Simulation summary

Q: What does r²SCAN+SOC give for UFe4Al8 in I4/mmm (remark: doubtful)?
A: The electronic density of states near the Fermi level (within about 0.4 eV) is 0.601 states/eV per atom, the max. atomic spin moment ms is 2.287 μ_B and the magnitude of the largest atomic orbital magnetic moment is 1.076 μ_B.
When it is measured, the ordered moment is 1.08 μB (for Fe, the antiferromagnetic component of a canted Fe moment, at 4.2 K, by neutron diffraction, on a single crystal).

Q: What does PBEsol give for Cu7S5SeTe in R3m (P = 12 GPa)?
A: The electronic density of states near the Fermi level (within about 0.4 eV) is 0.587 states/eV per atom.

Task: estimate the PBEsol+SOC result for Sm2YMn4Sn4 in Immm.
Answer: electronic density of states near the Fermi level (within about 0.4 eV) 2.075 states/eV per atom, max. atomic spin moment ms 5.415 μ_B and magnitude of the largest atomic orbital magnetic moment 2.127 μ_B

Task: estimate the r2SCAN result for La2CoIr3B4C2 in C222 (remark: doubtful).
Answer: electronic density of states near the Fermi level (within about 0.4 eV) 0.537 states/eV per atom

Task: estimate the rev-vdW-DF2 result for niobium diselenide in P63/mmc (under uniaxial strain of +1.5% in the [1-100] direction).
Answer: electronic density of states near the Fermi level (within about 0.4 eV) 0.624 states/eV per atom, strain energy Es 1.931 meV per atom and uniaxial stress (+ tensile, − compressive) 1.887 GPa

Q: What does WC give for Hf3Fe2Ni in P4/mmm?
A: The electronic density of states near the Fermi level (within about 0.4 eV) is 0.816 states/eV per atom.

Task: estimate the OFR2 result for Cr3Te2Se2 in C2/m (FM spin arrangement).
Answer: electronic density of states near the Fermi level (within about 0.4 eV) 0.307 states/eV per atom, spin polarisation in the vicinity of the Fermi level 94.71 % and max. atomic spin moment ms 3.495 μ_B

Task: estimate the LDA result for Mn2Co3Ga in P-3m1.
Answer: electronic density of states near the Fermi level (within about 0.4 eV) 0.762 states/eV per atom, spin polarisation in the vicinity of the Fermi level 65.96 % and max. atomic spin moment ms 2.542 μ_B

Task: estimate the r2SCAN result for HfTiIn4Al6 in I-42m.
Answer: electronic density of states near the Fermi level (within about 0.4 eV) 0.459 states/eV per atom

Q: What does r²SCAN+rVV10 give for Fe3CoPtNi7 in Pmmm?
A: The electronic density of states near the Fermi level (within about 0.4 eV) is 0.541 states/eV per atom, the spin polarisation in the vicinity of the Fermi level is -47.70 % and the max. atomic spin moment ms is 3.211 μ_B.

Q: What does r2SCAN give for AgAuCu3In in P-3m1 (P-3m1 order with 0% unlike pairs)?
A: The electronic density of states near the Fermi level (within about 0.4 eV) is 0.284 states/eV per atom and the energy relative to the ordered P3m1 structure is 23.36 meV per atom.

Q: What does optB88-vdW give for Pt5Ga3 in Pbam (under uniaxial strain of -3% in the [001] direction)?
A: The electronic density of states near the Fermi level (within about 0.4 eV) is 0.284 states/eV per atom.

Q: What does PBEsol give for Ca3Sc2HfO9 in P-3m1 (in the unit cell of Ba3Sc2HfO9)?
A: The electronic density of states near the Fermi level (within about 0.4 eV) is 0.743 states/eV per atom.

Q: What does vdW-DF2 give for RhAg7 in Fm-3m?
A: The electronic density of states near the Fermi level (within about 0.4 eV) is 0.411 states/eV per atom.

Task: estimate the LDA result for Sc3Ti5P8 in R-3m.
Answer: electronic density of states near the Fermi level (within about 0.4 eV) 0.528 states/eV per atom

Q: What does LDA give for VSn4Te10 in P-3m1?
A: The electronic density of states near the Fermi level (within about 0.4 eV) is 0.778 states/eV per atom, the spin polarisation in the vicinity of the Fermi level is 21.00 % and the max. atomic spin moment ms is 2.347 μ_B.

Q: What does r2SCAN give for Pb4N2Se in Cmcm?
A: The electronic density of states near the Fermi level (within about 0.4 eV) is 0.114 states/eV per atom.

Task: estimate the HSE06 result for SnSi6C3Ge4 in R3m.
Answer: electronic density of states near the Fermi level (within about 0.4 eV) 0.049 states/eV per atom

Q: What does r2SCAN give for Nb2VN3 in Cm (ε = +2.4% along [100], all other strain components zero)?
A: The electronic density of states near the Fermi level (within about 0.4 eV) is 0.262 states/eV per atom, the strain energy Es is 10.66 meV per atom and the uniaxial stress (+ tensile, − compressive) is 14.32 GPa.

Task: estimate the r2SCAN result for MgMoS4 in P2/c.
Answer: electronic density of states near the Fermi level (within about 0.4 eV) 0.189 states/eV per atom

Task: estimate the PBEsol result for MnNi5Cu6 in Immm (at 9 GPa).
Answer: electronic density of states near the Fermi level (within about 0.4 eV) 0.969 states/eV per atom, spin polarisation in the vicinity of the Fermi level -12.54 % and max. atomic spin moment ms 3.263 μ_B

Task: estimate the PBEsol result for Nb10FeCo in I4/mmm.
Answer: electronic density of states near the Fermi level (within about 0.4 eV) 1.052 states/eV per atom, spin polarisation in the vicinity of the Fermi level 1.77 % and max. atomic spin moment ms 0.734 μ_B

Q: What does r²SCAN+rVV10 give for Fe5Co2Ni5 in C2/m?
A: The electronic density of states near the Fermi level (within about 0.4 eV) is 0.648 states/eV per atom, the spin polarisation in the vicinity of the Fermi level is -59.35 % and the max. atomic spin moment ms is 3.044 μ_B.

Task: estimate the PBEsol result for IrRhZnAl in P4222 (remark: doubtful).
Answer: electronic density of states near the Fermi level (within about 0.4 eV) 0.329 states/eV per atom

Task: estimate the PBEsol result for Y7LuC3N in R3m (P = 3 GPa).
Answer: electronic density of states near the Fermi level (within about 0.4 eV) 0.786 states/eV per atom

Q: What does rev-vdW-DF2 give for Mo3TiTe8 in C2/m?
A: The electronic density of states near the Fermi level (within about 0.4 eV) is 0.528 states/eV per atom.

Task: estimate the OFR2 result for NbSn3Se7Te in P3m1.
Answer: electronic density of states near the Fermi level (within about 0.4 eV) 0.560 states/eV per atom

Task: estimate the HSE06 result for Sc6AlGaO in I-4m2.
Answer: electronic density of states near the Fermi level (within about 0.4 eV) 0.808 states/eV per atom

Task: estimate the PBEsol result for Y4BiTe3 in Fmmm.
Answer: electronic density of states near the Fermi level (within about 0.4 eV) 0.506 states/eV per atom

Task: estimate the HSE06 result for CeIn2 in Cmmm.
Answer: electronic density of states near the Fermi level (within about 0.4 eV) 0.427 states/eV per atom and max. atomic spin moment ms 1.036 μ_B

Task: estimate the WC result for In5AlP2As4 in P4mm (under uniaxial strain of -2% in the [110] direction).
Answer: electronic density of states near the Fermi level (within about 0.4 eV) 0.445 states/eV per atom

Task: estimate the r²SCAN+rVV10 result for Sn5S7 in P-3m1 (under biaxial strain of +1.6% in the (0001) plane).
Answer: electronic density of states near the Fermi level (within about 0.4 eV) 0.342 states/eV per atom and direction-averaged in-plane stress σip (positive for tension) 1.247 GPa